Calculations on tetragonal Ni3Fe13 in P4/mmm, #123 with PET-OMat-S (machine-learned potential) yield a cell volume per atom of 11.5 A^3/atom.
Calculations on tetragonal AgZnPt2 in P4/mmm, #123 (-2% (001) biaxial strain) with MACE-MPA-0 (machine-learned potential) yield a cell volume per atom of 15.4 A^3/atom.
Calculations on AuCu in Pm-3m with PET-OMAD-S (machine-learned potential) yield a cell volume per atom of 14.1 A^3/atom. Experiment gives AuCu (P4/mmm) a volume of 14.39 Å³/atom (diffraction).
Calculations on CdPb3SeTe3 in P4/mmm with PW91 yield a cell volume per atom of 32.9 A^3/atom.
With MACE-MPA-0 (machine-learned potential), we obtain for orthorhombic Cu2Mg3O5 in Immm, #71 a cell volume per atom of 9.7 A^3/atom.
Calculations on monoclinic CoPdTi2Si4 in Pm, #6 (at 3 GPa) with r2SCAN yield a cell volume per atom of 13.6 A^3/atom.
Calculations on hexagonal GaKSiO4 in P63, #173 with SevenNet-l3i5 (machine-learned potential) yield a cell volume per atom of 15.4 A^3/atom.
With GFN1-xTB (tight binding), we obtain for TaSi4C5 in P3m1 (+0.75% biaxial strain in the (0001) plane) a cell volume per atom of 11.9 A^3/atom.
Calculations on fcc Ir in Fm-3m with MS2 yield a cell volume per atom of 13.9 A^3/atom. Experiment gives it a volume of 14.15 Å³/atom (diffraction).
Calculations on orthorhombic V2Ta2GeSi7 in Imm2, #44 with AM05 yield a cell volume per atom of 13.7 A^3/atom.
Calculations on tetragonal SnTiSr2O6 in I4/m, #87 (ε_[001] = +0.75%, uniaxial) with rigid-ion Morse (force field) yield a cell volume per atom of 12.8 A^3/atom.
Calculations on trigonal ordered Mg0.5Zn0.5O in P3m1, #156 (-2.4% (0001) biaxial strain) with AM05 yield a cell volume per atom of 11.7 A^3/atom.
Calculations on rhombohedral Al2GaB2N5 in R3m, #160 (ordered R3m structure with 0% unlike-atom pairs) with PBEsol yield a cell volume per atom of 8.8 A^3/atom.
With PET-OMat-S (machine-learned potential), we obtain for RuNbO4 in Cmmm (+2.4% biaxial strain in the (100) plane) a cell volume per atom of 12.0 A^3/atom.
With r2SCAN+rVV10, we obtain for tetragonal CaCs2H2Cl2 in P4/mmm, #123 a cell volume per atom of 30.8 A^3/atom.
Calculations on cubic zirconia (at 7.5 GPa) with rigid-ion Morse (force field) yield a cell volume per atom of 10.8 A^3/atom. When ZrO2 (Fm-3m) at ambient pressure is measured, the volume is 11.34 Å³/atom (diffraction).
With MACE-MPA-0 (machine-learned potential), we obtain for AlTa4C3 MAX phase a cell volume per atom of 12.7 A^3/atom. Measurements on AlTa4C3 (P63/mmc) find a volume of 12.64 Å³/atom (293 K, diffraction).
Calculations on GeSi4C in Imm2 (+1% uniaxial strain along [001]) with LDA yield a cell volume per atom of 16.8 A^3/atom.
Calculations on Bi in Im-3m with CHGNet 0.3.0 (machine-learned potential) yield a cell volume per atom of 32.3 A^3/atom. Experiment gives Bi (R-3m) a volume of 35.07 Å³/atom (78 K, diffraction).
Calculations on GeWO5 in I4mm (at 4.5 GPa) with PBE yield a cell volume per atom of 15.9 A^3/atom.
With rev-vdW-DF2, we obtain for hexagonal ordered InSe0.5S0.5 in P-6m2, #187 a cell volume per atom of 28.4 A^3/atom.
With SevenNet-0 (machine-learned potential), we obtain for monoclinic MoW2Ge3Si3 in Cm, #8 (ε_[001] = +0.75%, uniaxial) a cell volume per atom of 14.6 A^3/atom.
Calculations on Ag2CuPb in Pmn21 with PET-OMAD-S (machine-learned potential) yield a cell volume per atom of 18.2 A^3/atom.
Calculations on cubic TiCoGd2O6 in Fm-3m, #225 with PBEsol yield a cell volume per atom of 10.8 A^3/atom.